Computed values

- Ga3V(NO2)4(NO3)16 [C2]: r2SCAN+rVV10 mean atomic volume 11.9 Å3/atom
- SrSnGeO5 [P-1]: r2SCAN meta-GGA mean atomic volume 13.6 Å3/atom
- Fe3Mn [P4/mmm]: r2SCAN meta-GGA mean atomic volume 12.1 Å3/atom
- ScTa2C3 [Immm]: r2SCAN meta-GGA mean atomic volume 11.4 Å3/atom
- HgDy4Se2 [R-3m]: r2SCAN+rVV10 mean atomic volume 26.1 Å3/atom
- ZnTi6N4 [Cmcm]: r2SCAN meta-GGA mean atomic volume 11.2 Å3/atom
- InSiO3 [P-31m]: HSE06 hybrid DFT mean atomic volume 13.3 Å3/atom
- PbSrCl2F2 [P4mm]: HSEsol mean atomic volume 19.4 Å3/atom
- Al9Co2 [P21/c], spin-paired calculation: r2SCAN+rVV10 mean atomic volume 14.6 Å3/atom
- Cd4Mg12Te15Se [R3m]: HSEsol mean atomic volume 32.9 Å3/atom
- W2Si [Fddd]: r2SCAN meta-GGA mean atomic volume 14.4 Å3/atom
- Tm3Mg2Al [P4/mmm]: r2SCAN meta-GGA mean atomic volume 24.8 Å3/atom
- ZnNdCsTe3 [Cmcm]: r2SCAN+rVV10 mean atomic volume 37.1 Å3/atom; vs experiment: volume = 36.83 Å³/atom (153 K, diffraction)
- Bi3Ba7O2 [I4/mmm]: r2SCAN meta-GGA mean atomic volume 35.6 Å3/atom
- Sr5Pt2Zn5 [C2/m]: r2SCAN meta-GGA mean atomic volume 27.3 Å3/atom
- V4SrO9 [P4/n]: r2SCANh mean atomic volume 13.2 Å3/atom; vs experiment: volume = 13.19 Å³/atom (diffraction)
- Ag4La3Si4 [Immm]: r2SCAN meta-GGA mean atomic volume 21.5 Å3/atom
- RuHf7O16 [Fm-3m]: r2SCAN0 mean atomic volume 10.5 Å3/atom
- CsAsSe2 [P21/c]: r2SCAN+rVV10 mean atomic volume 33.5 Å3/atom; vs experiment: volume = 33.99 Å³/atom (292 K, diffraction)
- AgCuMgSiTe4 [I-4]: r2SCAN+rVV10 mean atomic volume 29.0 Å3/atom
- InMg6LiO8 [P4/mmm]: r2SCAN meta-GGA mean atomic volume 9.6 Å3/atom
- BiSnZnSb [R3m]: r2SCAN+rVV10 mean atomic volume 32.5 Å3/atom
- Pd5GaAl2 [Cmmm]: r2SCAN meta-GGA mean atomic volume 14.4 Å3/atom
- SnGaCa2N [P21/m]: r2SCAN meta-GGA mean atomic volume 21.5 Å3/atom
- monoclinic FeUGe: r2SCAN meta-GGA mean atomic volume 18.0 Å3/atom
- Al2GeSe [I-42d]: HSE06+D3 mean atomic volume 22.9 Å3/atom
- MgBa4Si2N6 [Fddd]: r2SCAN+rVV10 mean atomic volume 17.4 Å3/atom
- Zn16Y2Li [R3m]: r2SCAN+rVV10 mean atomic volume 15.3 Å3/atom
- NbAlCa2O6 [P21/c]: r2SCAN meta-GGA mean atomic volume 11.1 Å3/atom
- InK3As2 [Ibam]: r2SCAN+rVV10 mean atomic volume 32.9 Å3/atom
- α-Cu2BaSe2: r2SCAN meta-GGA mean atomic volume 21.7 Å3/atom; vs experiment: volume = 21.75 Å³/atom (diffraction)
- Ga3Co4Ge [Im-3m]: r2SCAN meta-GGA mean atomic volume 11.7 Å3/atom